| crystal | space group | system | expt. | theory | calculated E$_g$ [eV] |
|---|---|---|---|---|---|
| PtS$_4$Y$_5$ | I4/mmm, tetragonal | - | - | HSEsol | 0.00 |
| Ru4Ni | Immm | (001) surface, 6.5 Å film | - | HISS | 0.00 |
| NbSiY | I4/mmm, tetragonal | (100) face, 7.9 Å thick film | - | DFT-PBEsol | 0.00 |
| Co$_7$Nb$_2$ | C2/m, monoclinic | (001) face, 5.8 Å thick film | - | PBEsol+DMFT | 0.00 |
| FrKI2 | R-3m | - | - | hybrid DFT (HSE06) | 4.56 |
| MgP$_4$ | P2$_1$/c, monoclinic | - | - | GW (G₀W₀@r2SCAN) | 1.34 |
| HfSi$_2$Ti$_2$ | P4/mbm, tetragonal | (100) face, 3.4 Å thick film | - | MGGAC | 0.00 |
| Hf$_3$InTi | Cmcm, orthorhombic | - | - | r2SCAN+SOC | 0.00 |
| Hf2CoAu | P21/m | - | - | DFT (r2SCAN) | 0.00 |
| TiV2N | P4/nmm | (100) surface, 4.5 Å film | - | hybrid DFT (HSE06) | 0.00 |
| CGe$_3$Si$_2$ | I-4m2, tetragonal | (100) face, 7.4 Å slab, dangling bonds saturated with H | - | hybrid DFT (HSE06) | 1.08 |
| CoNiPt$_4$ | P4/mmm, tetragonal | (101) face, 10.5 Å thick film | - | DFT (r2SCAN) | 0.00 |
| Fe$_2$Ni$_7$ | P-31m, trigonal | (0001) face, 6.0 Å thick film | - | BEEF-vdW | 0.00 |
| YMnAu4 | - | thin (110)-oriented layer, approximately 8 Å thick | - | hybrid DFT (HSE06) | 0.00 |
| FeGe$_2$ | - | film, in (100) orientation,, roughly 9 Å in thickness, outermost Ge sites occupied by Si | - | DFT-PBEsol | 0.00 |
| CaCsH$_4$Rb | Cmcm, orthorhombic | - | - | GW (G₀W₀@HSE06) | 5.93 |
| AuPdSb$_2$ | P-3m1, trigonal | (10-10) face, 7.4 Å thick film | - | hybrid DFT (HSE06) | 0.00 |
| AlTaTi | P6$_3$/mmc, hexagonal | (10-10) face, 7.9 Å thick film | - | HSE12 | 0.00 |
| AgSr$_5$Zn$_4$ | P4/mmm, tetragonal | (101) face, 14.9 Å thick film | - | hybrid DFT (HSE06) | 0.00 |
| STeW | Pmma, orthorhombic | 2D form, 1L | - | rVV10 | 1.19 |
| Pd$_4$PtTa$_2$ | C2/m, monoclinic | (100) face, 13.3 Å thick film | - | hybrid DFT (HSE06) | 0.00 |
| BaO$_3$Pd | C2/m, monoclinic | (100) face, 9.7 Å thick film | - | r2SCAN+rVV10 | 1.79 |
| AgS$_2$Y | - | film, in (001) orientation,, thickness ≈ 12 Å, indices referred to the ordered cell | - | DFT-PBEsol | 1.81 |
| Al$_4$Co$_3$Pt | Im-3m, cubic | - | - | DFT (r2SCAN) | 0.00 |
| IrRhSnZn | F-43m, cubic | (110) face, 11.0 Å thick film | - | DFT (LDA) | 0.00 |
| CoHf$_2$Sn | P2$_1$/m, monoclinic | (010) face, 3.6 Å thick film | - | HSEsol+SOC | 0.00 |
| ordered Mg$_{0.5}$Zn$_{0.5}$O | P4/nmm, tetragonal | (100) face, 4.5 Å thick film | Mg0.5Zn0.5O (alloy, P63mc): band gap = 4.5 eV (film) | HISS | 2.16 |
| Nb$_3$O$_{10}$V | Pm, monoclinic | - | - | DSH | 4.34 |
| SeTe$_2$Zn$_3$ | P6$_3$mc, hexagonal | (10-10) face, 7.2 Å thick film | - | HSE12 | 2.71 |
| Al3BN2P2 | P3m1 | - | - | DFT-PBEsol | 0.00 |
| BaFeRhP2 | I-4m2 | (100) surface, 5.8 Å film | - | hybrid DFT (HSE06) | 0.00 |
| MgRhSb | F-43m, cubic | (110) face, 13.1 Å thick film | - | HISS | 0.00 |